Calculated properties

| Crystal | Symmetry | System | Theory | Remark | Result | measured |
|---|---|---|---|---|---|---|
| ordered Sc₀.₄In₀.₄Al₀.₂N | R3̄m, #166 | under 1.5 GPa pressure | PET-OMat-S+D3(BJ) (machine-learned potential) | - | directionally averaged lattice thermal conductivity κ_L at 300 K 9.284 W m⁻¹ K⁻¹; phonon thermal conductivity κ_ph in the plane normal to c at 300 K 9.971 W m⁻¹ K⁻¹; c-axis κ_lat at 300 K 7.911 W m⁻¹ K⁻¹; κ_l,avg (300 K, no isotope scattering) 9.292 W m⁻¹ K⁻¹ | - |
| Ga1 In1 O4 Zn1 | R3m, #160 | - | r2SCAN meta-GGA | - | directionally averaged lattice thermal conductivity κ_L at 300 K 23.34 W m⁻¹ K⁻¹; phonon thermal conductivity κ_ph in the plane normal to c at 300 K 25.51 W m⁻¹ K⁻¹; c-axis κ_lat at 300 K 18.99 W m⁻¹ K⁻¹; κ_l,avg (300 K, no isotope scattering) 23.85 W m⁻¹ K⁻¹ | - |
| wurtzite ZnTe | P63mc | -0.75% uniaxial strain along [11-20] | PET-OMat-S (machine-learned potential) | - | directionally averaged lattice thermal conductivity κ_L at 300 K 14.03 W m⁻¹ K⁻¹; phonon thermal conductivity κ_ph in the plane normal to c at 300 K 13.86 W m⁻¹ K⁻¹; c-axis κ_lat at 300 K 14.37 W m⁻¹ K⁻¹; κ_l,avg (300 K, no isotope scattering) 14.47 W m⁻¹ K⁻¹ | unstrained ZnTe (F-43m): thermal conductivity = 18 W/(m K) (300 K), thermal conductivity = 0.18 W/(cm K), or 18 W/(m K) (300 K, lattice part) |
| Al3AsSb2 | Imm2 | at 6 GPa | PET-OMat-S (machine-learned potential) | - | directionally averaged lattice thermal conductivity κ_L at 300 K 27.55 W m⁻¹ K⁻¹; κ_l,avg (300 K, no isotope scattering) 27.98 W m⁻¹ K⁻¹ | - |
| B1 MgSe | - | uniaxial [111] strain of -2.25% | PET-MAD-S 1.6 (machine-learned potential) | - | directionally averaged lattice thermal conductivity κ_L at 300 K 11.03 W m⁻¹ K⁻¹; phonon thermal conductivity κ_ph in the plane normal to c at 300 K 10.59 W m⁻¹ K⁻¹; c-axis κ_lat at 300 K 11.91 W m⁻¹ K⁻¹; κ_l,avg (300 K, no isotope scattering) 11.37 W m⁻¹ K⁻¹ | - |
| zincblende CdS | - | - | DFT (PBEsol) | - | directionally averaged lattice thermal conductivity κ_L at 300 K 15.94 W m⁻¹ K⁻¹; κ_l,avg (300 K, no isotope scattering) 16.84 W m⁻¹ K⁻¹ | CdS (P63mc): thermal conductivity = 20 W/(m K) (300 K, approximate) |
| Al1 As3 Ga2 | P3m1, #156 | under 4 GPa pressure | PET-MAD-S 1.6+D3(BJ) (machine-learned potential) | - | directionally averaged lattice thermal conductivity κ_L at 300 K 39.61 W m⁻¹ K⁻¹; phonon thermal conductivity κ_ph in the plane normal to c at 300 K 41.70 W m⁻¹ K⁻¹; c-axis κ_lat at 300 K 35.44 W m⁻¹ K⁻¹; κ_l,avg (300 K, no isotope scattering) 40.23 W m⁻¹ K⁻¹ | - |
| Si | P2₁/m, #11 | - | DFT (PBEsol) | doubtful: two programs disagree under PBEsol | directionally averaged lattice thermal conductivity κ_L at 300 K 43.28 W m⁻¹ K⁻¹; κ_l,avg (300 K, no isotope scattering) 44.49 W m⁻¹ K⁻¹ | Si (diamond cubic, Fd-3m): thermal conductivity = 150 W/(m K) (300 K) |